PBEsol run on HgZnSeTe (R3m, No. 160) finished: ρ_calc = 6.920 g cm⁻³, average distance from each atom to its closest neighbor = 2.593 Å, unit cell dimension a = 4.291 Å, c-axis lattice parameter = 21.34 Å, average distance from the Zn site to its 4 nearest neighbors = 2.576 Å
PBEsol run on rock-salt ZrB (Fm-3m) finished: ρ_calc = 5.889 g cm⁻³, average distance from each atom to its closest neighbor = 2.432 Å, unit cell dimension a = 4.864 Å, average distance from the B site to its 6 nearest neighbors = 2.432 Å; vs experiment: density = 6.7 g/cm³ (NaCl type, from X-rays), a = 4.65 Å (face-centered cubic, X-ray diffraction)
PBEsol run on CoRuSi (F-43m, No. 216) finished: ρ_calc = 7.779 g cm⁻³, average distance from each atom to its closest neighbor = 2.354 Å, unit cell dimension a = 5.436 Å, average distance from the Ru site to its 4 nearest neighbors = 2.354 Å
PBEsol run on zinc-blende SiGe (F-43m), -2.4% biaxial strain in the (001) plane finished: ρ_calc = 4.018 g cm⁻³, average distance from each atom to its closest neighbor = 2.383 Å, minimum first-shell coordination distance d_min of Si = 2.383 Å, maximum first-shell bond length around silicon = 2.383 Å, out-of-plane strain normal to (001) = 1.850 %
PBEsol run on Cr3Si-type PtTi₃ finished: ρ_calc = 9.125 g cm⁻³, average distance from each atom to its closest neighbor = 2.562 Å, unit cell dimension a = 4.977 Å, average distance from the Pt site to its 12 nearest neighbors = 2.782 Å; vs experiment: a = 5.032 Å (A15)
PBE+D3(BJ) run on tin tetrachloride (I4/mmm, No. 139) finished: ρ_calc = 3.200 g cm⁻³, average distance from each atom to its closest neighbor = 2.425 Å, unit cell dimension a = 5.175 Å, c-axis lattice parameter = 10.10 Å, mean first-shell distance at the Cl site = 2.497 Å
r2SCAN run on Al₃N₂P (Imm2, No. 44) finished: ρ_calc = 2.964 g cm⁻³, average distance from each atom to its closest neighbor = 1.972 Å, unit cell dimension a = 3.321 Å, lattice parameter b = 10.08 Å, c-axis lattice parameter = 4.683 Å, mean first-shell distance at the Al site = 1.935 Å
PBEsol run on diniobium carbide (P-3m1, No. 164) finished: ρ_calc = 7.926 g cm⁻³, average distance from each atom to its closest neighbor = 2.180 Å, unit cell dimension a = 3.110 Å, c-axis lattice parameter = 4.947 Å, average distance from the Nb site to its 3 nearest neighbors = 2.180 Å; vs experiment: density = 7.85 g/cm³ (Mo2C type, x-ray), a = 3.128, c = 4.974 Å (Mo2C type, pseudohexagonal)
PBEsol run on pyrite-type platinum dibismuthide (Pa-3, No. 205) finished: ρ_calc = 13.40 g cm⁻³, average distance from each atom to its closest neighbor = 2.777 Å, unit cell dimension a = 6.724 Å, average distance from the Bi site to its 4 nearest neighbors = 2.841 Å; vs experiment: density = 13.526 g/cm³ (pyrite, 298 K), a = 6.683 Å (α, cubic, powder, X-ray diffraction)
r2SCAN run on antifluorite Rb2Te (Fm-3m), -2% uniaxial strain along [001] finished: ρ_calc = 3.190 g cm⁻³, average distance from each atom to its closest neighbor = 3.696 Å, minimum first-shell coordination distance d_min of Rb = 3.696 Å, maximum first-shell bond length around rubidium = 3.696 Å, mean transverse normal strain = 0.603 %; vs experiment: unstrained Rb2Te (phase not stated): density = 3.62 g/cm³ (pycnometric)
r2SCAN run on ZrTaCu2 (P-6m2) finished: ρ_calc = 10.26 g cm⁻³, average distance from each atom to its closest neighbor = 2.780 Å, unit cell dimension a = 2.824 Å, c-axis lattice parameter = 9.359 Å, average distance from the Zr site to its 12 nearest neighbors = 2.882 Å
PBEsol run on ordered PdGe₀.₅Si₀.₅ (Pmm2, No. 25) finished: ρ_calc = 8.877 g cm⁻³, average distance from each atom to its closest neighbor = 2.503 Å, unit cell dimension a = 3.374 Å, lattice parameter b = 3.428 Å, c-axis lattice parameter = 5.071 Å, average distance from the Pd site to its 10 nearest neighbors = 2.699 Å
PBEsol run on Ga2AlAs3 (I-4m2) (remark: doubtful) finished: ρ_calc = 4.753 g cm⁻³
PBEsol run on hexagonal titanium diboride finished: ρ_calc = 4.593 g cm⁻³, average distance from each atom to its closest neighbor = 1.948 Å, unit cell dimension a = 3.018 Å, c-axis lattice parameter = 3.185 Å, average distance from the Ti site to its 12 nearest neighbors = 2.360 Å; vs experiment: density = 4.5 g/cm³ (pore-free), a = 3.026, c = 3.213 Å (AlB2 type (C32), X-ray diffraction)
PBEsol run on ZnInGaSe4 (I-4) finished: ρ_calc = 5.394 g cm⁻³, average distance from each atom to its closest neighbor = 2.458 Å, unit cell dimension a = 5.537 Å, c-axis lattice parameter = 11.36 Å, mean In–neighbor distance (4 nearest neighbors) = 2.602 Å, mean Ga–neighbor distance (4 nearest neighbors) = 2.428 Å
PBEsol run on Mg3CdO4 (Pm-3m) finished: ρ_calc = 4.875 g cm⁻³, average distance from each atom to its closest neighbor = 2.198 Å, unit cell dimension a = 4.396 Å, mean Cd–neighbor distance (6 nearest neighbors) = 2.198 Å, mean Mg–neighbor distance (6 nearest neighbors) = 2.198 Å
PBEsol run on CuPdAuIn (P3m1, No. 156) finished: ρ_calc = 10.81 g cm⁻³, average distance from each atom to its closest neighbor = 2.612 Å, unit cell dimension a = 3.945 Å, c-axis lattice parameter = 5.489 Å, average distance from the Cu site to its 6 nearest neighbors = 2.628 Å
PBEsol run on cubic boron arsenide, under uniaxial strain of -1.5% in the [110] direction finished: ρ_calc = 5.279 g cm⁻³, average distance from each atom to its closest neighbor = 2.055 Å, minimum first-shell coordination distance d_min of B = 2.055 Å, maximum first-shell bond length around boron = 2.068 Å, mean transverse normal strain = 0.209 %; vs experiment: unstrained BAs (zincblende, F-43m): density = 5.22 g/cm³ (300 K)
PBEsol run on cubic Laves phase Mg₂La finished: ρ_calc = 3.806 g cm⁻³, average distance from each atom to its closest neighbor = 3.246 Å, unit cell dimension a = 8.683 Å, average distance from the Mg site to its 6 nearest neighbors = 3.070 Å; vs experiment: density = 3.677 g/cm³, a = 8.81 Å (295 K, diffraction)
PBEsol run on B2 RuSc finished: ρ_calc = 7.618 g cm⁻³, average distance from each atom to its closest neighbor = 2.745 Å, unit cell dimension a = 3.169 Å, average distance from the Sc site to its 8 nearest neighbors = 2.745 Å; vs experiment: density = 7.4 g/cm³ (B2), a = 3.203 Å (experimental lattice constant quoted from earlier work)
PBEsol run on ordered Ga₀.₂₅In₀.₇₅N (R-3m, No. 166) finished: ρ_calc = 8.284 g cm⁻³, average distance from each atom to its closest neighbor = 2.258 Å, unit cell dimension a = 3.215 Å, c-axis lattice parameter = 31.59 Å, average distance from the In site to its 6 nearest neighbors = 2.307 Å
PBEsol run on rock-salt cesium chloride (Fm-3m, No. 225) finished: ρ_calc = 3.422 g cm⁻³, average distance from each atom to its closest neighbor = 3.444 Å, unit cell dimension a = 6.888 Å, average distance from the Cl site to its 6 nearest neighbors = 3.444 Å; vs experiment: density = 3.23 g/cm³ (halite type, high-temperature phase), a = 7.1 Å (β (B1), above 730 K)
PBEsol run on hcp magnesium (P6₃/mmc, No. 194) finished: ρ_calc = 1.796 g cm⁻³, average distance from each atom to its closest neighbor = 3.145 Å, unit cell dimension a = 3.190 Å, c-axis lattice parameter = 5.098 Å, average distance from the Mg site to its 12 nearest neighbors = 3.168 Å; vs experiment: density = 1.745 g/cm³ (298 K, printed as relative density), a = 3.2, c = 5.2 Å (hexagonal, 293 K)
PBEsol run on hcp Zn (P63/mmc) finished: ρ_calc = 7.734 g cm⁻³, average distance from each atom to its closest neighbor = 2.645 Å, unit cell dimension a = 2.645 Å, c-axis lattice parameter = 4.634 Å, average distance from the Zn site to its 12 nearest neighbors = 2.710 Å; vs experiment: density = 7.14 g/cm³ (distorted hcp, 298 K), a = 2.66, c = 4.937 Å (hcp)